Computed values

At the GGA-PBEsol level, BiSbSeTe2 in C2 shows a shortest bond length from Te to its first coordination sphere of 2.905 Å and a longest Te–neighbour distance in the first coordination sphere of 3.124 Å.
According to GGA-PBEsol, Ir2Ni4In2C in P4/mmm has a heat of formation of -0.1 eV per atom.
According to MACE-MPA-0 (machine-learned potential), BInP₂ in No. 115 has a frequency of the lowest Γ-point optical mode (negative values denote imaginary frequencies) of 99.27 cm-1.
At the GGA-PBEsol level, rocksalt FRb (-2% uniaxial strain along [110]) shows a theoretical density of 3.965 g/cm3, a mean nearest-neighbor separation of 2.791 Å, a shortest bond length from F to its first coordination sphere of 2.791 Å, a longest F–neighbour distance in the first coordination sphere of 2.809 Å and an average transverse strain of 0.649 %. As measured, unstrained FRb (rock-salt, Fm-3m) has a density of 3.74 g/cm³.
According to MS1, Cs2AgBr7 in I4/mmm (remark: doubtful) has an orientationally averaged effective hole mass (harmonic average) of 0.791 mₑ.
At the rVV10 level, C₃H₆S in No. 14 shows a heat of formation of -0.1 eV per atom.
According to rVV10, tetragonal MoO₄Sr has an electron band mass of 2.40 mₑ.
According to WC, Ru3Co4Ga in P4/mmm has a density of electronic states g(E) within roughly 0.2 eV on either side of the Fermi level of 1.339 states/eV per atom.
At the r²SCAN level, WCo in Pm-3m (remark: not the ground state) shows a theoretical density of 14.93 g/cm3, a mean nearest-neighbor separation of 2.598 Å, an a-axis lattice constant of 3.000 Å and an average distance from the W site to its 8 nearest neighbors of 2.598 Å.
According to r²SCAN, MnSe2 in Cmmm has a magnetic moment per atom of 0.0 Bohr magnetons per atom. Measurements on MnSe2 (P-3m1) find a saturation moment per atom of 1.3 μB (monolayer, film, approximate, MBE-grown on GaSe-seeded GaAs).
At the GGA-PBEsol level, In₄S₄SeTe in No. 12 shows an average distance from the In site to its 5 nearest neighbors of 2.745 Å.
At the optB88-vdW level, InO₄W in No. 164 shows a calculated minimum direct energy gap of 4.206 eV.
According to GGA-PBEsol, antiferrodistortive O₃SrTi has an average volume per atom of 12 Å^3/atom. Experimentally, it has a volume of 11.84 Å³/atom (diffraction).
According to PET-OMat-S+D3(BJ) (machine-learned potential), CaH₃Li in No. 221 has a bulk modulus of 52 GPa.
According to DFT-LDA, Ca₂CoZn₂ in No. 71 (remark: doubtful: the average over energy may be far from the value at the Fermi level itself, and can even change the other way) has a density of electronic states g(E) within roughly 0.2 eV on either side of the Fermi level of 0.683 states/eV per atom.
According to r2SCAN+D3(BJ), TiTa2NbS8 in P2/m (+5.4% shear strain between [100] and [001]) has a density of electronic states g(E) within roughly 0.4 eV on either side of the Fermi level of 0.471 states/eV per atom, a strain energy of 3.207 meV atom⁻¹ and a shearing stress of 0.998 GPa.